Calculated properties

RuAl2 in Fddd | r2SCAN | bulk modulus 184 GPa
Sr₂Cu₃O₅ in Cmmm | BEEF-vdW | computed band gap 0.00 eV
LuBiC₃N₆ in R3 | HLE16 (remark: doubtful) | hole mass (harmonic mean over directions) 2.505 m_e
Ge3Si4C3 in R3m, +4.5% uniaxial strain along [11-20] | TPSS | density of states within about 0.2 eV of the Fermi level 0.119 states/eV per atom
RaIrPtO6 in P312 | PBEsol | volume 15.5 Å³/atom
cadmium cyanamide (CdCN₂) in R-3m | PBEsol | volume 13.1 Å³/atom; vs experiment: volume 13.10 Å³/atom (diffraction)
Ca2In in Cmcm, at 4.5 GPa | TASK (remark: doubtful: the cell's symmetry or starting geometry may have kept it from a lower structure) | density of states within about 0.2 eV of the Fermi level 0.546 states/eV per atom
NaAc₂FeS₆ in Fm-3m | optB88-vdW (remark: doubtful: it includes the strain energy of another functional's geometry) | energy of formation -1.40 eV/atom
CsLaSn₂O₆ in P4/mmm | PBEsol (remark: doubtful) | hole mass (harmonic mean over directions) 2.037 m_e
double perovskite MgLa₂GeO₆, -3% biaxial strain in the (0001) plane, other dimensions held | r2SCAN | mean in-plane stress, positive in tension -14.38 GPa
BaVP2 in P4/nmm | r2SCAN | net moment 0.25 μB/atom
SrSnSe₂ in P4/mmm | vdW-DF | energy of formation -1.45 eV/atom
Cs₂Ba₂STe₂ in C2/m | SCAN | computed band gap 2.48 eV
HfTiW₂Si₄ in Pmmm | OFR2 | density of states within about 0.2 eV of the Fermi level 0.532 states/eV per atom
MgZnPbCrO₆ in R3 | HLE17 | computed band gap 0.52 eV
SrCaSn₂O₆ in P4/mmm | SCAN | volume 13.2 Å³/atom